DFT results

r²SCAN run on germania (space group #141) finished: atomic volume = 10.4 Å³ per atom [expt.: GeO2 (P42/mnm): volume 9.23 Å³/atom (diffraction)]
rVV10 run on Ge1 Sn1 Te3 (space group #162) finished: B_0 = 30 GPa
LDA run on r-boron nitride (space group #160), ε_biax = +2% in the (0001) plane finished: wavenumber of the lowest-lying optical phonon at the Brillouin zone centre (negative if imaginary) = 734.3 cm^-1
SCAN+rVV10 run on Sc2Ir3Ga (space group R-3m), on the lattice of Y2Ir3Ga finished: N(E) within ~0.2 eV of E_F = 0.700 states/eV per atom
r²SCAN run on NiAs-type barium monoxide, -3% biaxial (112̄0) strain at constant perpendicular cell length finished: wavenumber of the lowest-lying optical phonon at the Brillouin zone centre (negative if imaginary) = 91.06 cm^-1
HSE06 run on ordered Ta₀.₅Nb₁.₅Mn (space group #42) finished: excess enthalpy over a mechanical mixture of I4/mcm Nb₂Mn and I4/mcm Ta₂Mn = -2.668 meV/atom, VRH Poisson's ratio = 0.334, isotropic aggregate V_P = 4.684 km/s, transverse sound velocity v_t of the polycrystalline aggregate = 2.337 km/s, Θ_D (elastic) = 303.6 K
PBEsol+D3(BJ) run on ordered Ga₀.₅Al₀.₅P (space group #115), at 6 GPa finished: atomic volume = 19.0 Å³ per atom
r²SCAN run on Al1 Be1 In1 S3 Se1 (space group #1) finished: average distance between S and its 3 nearest neighbours = 2.290 Å